Calculated properties

AgAu2Cu (No. 123) by DFT (PBEsol) -> bulk modulus 157 GPa
AsLi2Tl (No. 225) by DFT (PBEsol) -> bulk modulus 42 GPa
CaLa2O6Ti (No. 146) by hybrid DFT (HSE06) -> calculated E_g^dir 5.272 eV
B2NiY (No. 38), in the YNiC2 lattice by DFT (r2SCAN) -> average nearest-neighbor distance 1.903 angstrom, mean first-shell distance ⟨R⟩ for the B site 1.563 angstrom
WC-type hafnium monosulfide, -2.4% isotropic strain within the (11-20) plane by DFT (r2SCAN) -> a 3.351 angstrom, cell length c 3.352 angstrom, crystal density 10.49 g/cm^3, average nearest-neighbor distance 2.562 angstrom, shortest Hf nearest-neighbour distance 2.562 angstrom, maximum first-shell Hf–neighbour separation r_max 2.584 angstrom; vs experimental value: unstrained HfS (hexagonal, P-6m2): a = 3.375, c = 3.435 Å
kyawthuite (BiO4Sb) by DFT (PBEsol) -> formation energy from the elements -1.39 eV/atom
Cu2LaLuO2Se2 (No. 99), under uniaxial strain of -2.4% in the [100] direction by DFT (PBEsol) (remark: without LO-TO splitting) -> maximum zone-center phonon frequency (no LO-TO splitting) 506 cm^-1
ordered AlP0.6Sb0.4 (No. 160) by DFT (r2SCAN) -> min. optical phonon freq. at Γ (imag. as negative) 44.96 cm^-1
PbSeSnTe (No. 186), in the SnCdSeTe lattice by rVV10 -> min. optical phonon freq. at Γ (imag. as negative) -30.08 cm^-1
As2LaPd2 (No. 69) by DFT (PBEsol) -> atomic volume 19.0 Å3/atom
geikielite (magnesium metatitanate) (No. 148), +2% isotropic strain within the (11-20) plane by hybrid DFT (HSE06) -> calculated E_g^dir 5.190 eV; vs experimental value: unstrained MgTiO3 (geikielite, R-3): band gap = 3.7 eV
ε-titanium(II) oxide, -1.6% isotropic strain within the (10-10) plane by MGGAC -> electronic density of states near the Fermi level (within about 0.2 eV) 0.087 states/eV per atom
BeMg3SeS3 (Cm) by r²SCAN+D3(BJ) (remark: doubtful: it includes the strain energy of another functional's geometry) -> formation energy from the elements -1.46 eV/atom
La3LuS4F4 (Imm2) by r²SCAN-L -> electron effective mass m* 0.51 m_0
LaReSi2 (No. 63), in the LaMnSi2 lattice by DFT (PBEsol) -> min. optical phonon freq. at Γ (imag. as negative) 67.43 cm^-1
magnesium metagermanate ilmenite by DFT (r2SCAN) -> calculated E_g^dir 4.931 eV; vs experimental value: MgGeO3 (Pbca): optical gap = 5.68 eV (polycrystal, 295 K, diffuse reflectance)
BGa2LuRu2 (No. 123) by DFT (PBEsol) -> electronic density of states near the Fermi level (within about 0.2 eV) 0.309 states/eV per atom, G_Hill 91.02 GPa, polycrystalline Young's modulus (Hill) 231.5 GPa, second-order elastic constant C11 390.9 GPa, second-order elastic constant C12 82.39 GPa, second-order elastic constant C13 74.25 GPa
Au2NiZn3 (No. 123) by SevenNet-0 (machine-learned potential) (remark: doubtful: it relaxed to a cell whose proportions differ from the given one's by over 8%) -> G_Hill 6.19 GPa, polycrystalline Young's modulus (Hill) 18.25 GPa, second-order elastic constant C11 127.9 GPa, second-order elastic constant C12 116.7 GPa, second-order elastic constant C13 118.1 GPa, second-order elastic constant C33 130.5 GPa
CSiTi2 (No. 194), +1% isotropic strain within the (0001) plane by optB86b-vdW -> electronic density of states near the Fermi level (within about 0.2 eV) 0.397 states/eV per atom, energy relative to the unstrained structure 2.475 meV atom⁻¹, mean in-plane stress σ_∥ (positive = tensile) 3.115 GPa
Ba3Ga2O6 (No. 139) by r²SCAN0 -> calculated E_g^dir 3.940 eV
ordered CdS0.25Se0.25Te0.5 (No. 8) by HSEsol -> min. optical phonon freq. at Γ (imag. as negative) 32.55 cm^-1
HgPbS (No. 156) by DFT (r2SCAN) (remark: doubtful: it relaxed to a cell whose proportions differ from the given one's by over 8%) -> atomic volume 29.3 Å3/atom
ordered MgSiPSb0.5As0.5 (No. 1) by DFT (r2SCAN) -> avg. distance from Sb to its 4 NNs 2.668 angstrom
MgAu2Al (P4/mmm) by DFT (PBEsol) -> electronic density of states near the Fermi level (within about 0.2 eV) 0.260 states/eV per atom, average electron speed at the Fermi level 12.22 10⁵ m/s, G_Hill 31.43 GPa, polycrystalline Young's modulus (Hill) 86.45 GPa, second-order elastic constant C11 180.8 GPa, second-order elastic constant C12 63.42 GPa
Y2Pt3Zn (R-3m) by N12 -> formation energy from the elements -0.97 eV/atom
YNiHgGe2 (I-4m2), +2.25% biaxial strain in the (001) plane, other dimensions held by HISS -> calculated E_g 0.00 eV
NbCo2Cu (P4/mmm) by SevenNet-0 (machine-learned potential) (remark: doubtful: it relaxed to a cell whose proportions differ from the given one's by over 8%) -> formation energy from the elements 0.03 eV/atom
Au4Nb (No. 87), under uniaxial strain of -2.4% in the [001] direction by hybrid DFT (HSE06) -> min. optical phonon freq. at Γ (imag. as negative) 81.21 cm^-1
CuGaHf (No. 187) by DFT (r2SCAN) -> formation energy from the elements -0.45 eV/atom
Ba2K5S6Y (No. 12) by HLE17 -> calculated E_g^dir 2.266 eV
GeHfIrLi (No. 216) by DFT (LDA) -> min. optical phonon freq. at Γ (imag. as negative) 170.0 cm^-1, mean high-frequency relative permittivity 16.54, static refractive index n(0) averaged over directions 4.067, birefringence n_∥ − n_⊥ relative to the optic axis 0.000
wolframite-type MgWO4 (P2/c) by hybrid DFT (HSE06) -> shortest O nearest-neighbour distance 1.781 angstrom, maximum first-shell O–neighbour separation r_max 2.130 angstrom